We ran PBE+D4 on Au2Cu (space group P63/mmc, No. 194) and found that its energy of formation is 0.02 eV per atom.
When alpha-quartz-type AsGaO4 (space group P3121, No. 152) is calculated with HSE03, the computed smallest direct gap is 4.930 eV.
When Ge2Ni3PdSi2 (space group Pm, No. 6) ((100) biaxial strain, ε = +2.4%) is calculated with PBE+rVV10L, the computed band gap is 0.00 eV.
We ran PBE on MnB2 (space group P6/mmm) (remark: not the ground state) and found that its net moment is 0.60 μB per atom. Measurements on it find a saturation moment per atom of 0.0833 μB (AlB2 type, bulk magnetic measurements).
When rock salt CNb (same cell size and shape as NbN) is calculated with rSCAN, the density of states within about 0.2 eV of the Fermi level is 0.325 states/eV per atom.
When AlBiFe2O6 (space group R3, No. 146) (uniaxially strained by +1.5% along [0001], zero transverse strain) is calculated with PBEsol, the hole mass (harmonic mean over directions) is 1.663 m_e, the largest spin moment on one atom is 3.660 μB, the energy relative to the unstrained cell is 1.316 meV/atom and the uniaxial stress, positive in tension is 3.018 GPa.
We ran PBEsol+SOC on AgAuZn2 (space group Fm-3m, No. 225) (remark: doubtful: it includes the strain energy of another functional's geometry) and found that its energy of formation is -0.14 eV per atom.
When rhombohedral MoS2 (ε_[0001] = +1%, uniaxial) is calculated with PET-OMat-S+D3(BJ) (machine-learned potential), the volume is 17.6 Å³ per atom. In experiments on unstrained MoS2 (R3m), the volume is 17.73 Å³/atom (diffraction).
We ran r2SCAN on Co2NiSi6 (space group P-3m1) (-3.6% biaxial strain in the (0001) plane) and found that its lowest optical phonon at the zone centre (negative if imaginary) is 131.2 cm⁻¹.
We ran LDA on Pb3SSe2 (space group P-3m1, No. 164) (remark: without LO-TO splitting) and found that its top optical phonon is 206 cm⁻¹.
When MgZn5O6 (space group Cm) (-3% uniaxial strain along [100], other dimensions held) is calculated with PBEsol, the mean distance to the nearest neighbour is 1.951 Å, the shortest distance from Zn to its first shell of neighbours is 1.950 Å and the longest distance from Zn to its first shell of neighbours is 1.974 Å.
We ran PBEsol on N4Sn3 (space group P31c, No. 159) (remark: doubtful) and found that its hole mass (harmonic mean over directions) is 1.450 m_e.
We ran SevenNet-l3i5+D3(BJ) (machine-learned potential) on In2GaAlO6 (space group Cm) and found that its energy of formation is -1.97 eV per atom.
We ran PBEsol on TaGe2 (space group P6222) (+0.75% biaxial strain in the (0001) plane) and found that its computed band gap is 0.00 eV. Experiment gives unstrained TaGe2 (C40, P6222) a band gap of 0 eV (a metal, no gap).
When rutile SnO2 (space group P42/mnm) (+1.5% uniaxial strain along [001], other dimensions held) is calculated with PBE, the computed band gap is 0.43 eV. In experiments on unstrained SnO2 (rutile, P42/mnm), the band gap is 3.59 eV (direct forbidden).
When Mg2CdZnO4 (space group P4/mmm) is calculated with MACE-MPA-0 (machine-learned potential), the elastic constant C44 is 77.56 GPa, the Poisson's ratio (Hill average) is 0.296, the longitudinal speed of sound in a polycrystal is 6.589 km/s, the transverse speed of sound in a polycrystal is 3.545 km/s and the elastic Debye temperature is 529.4 K.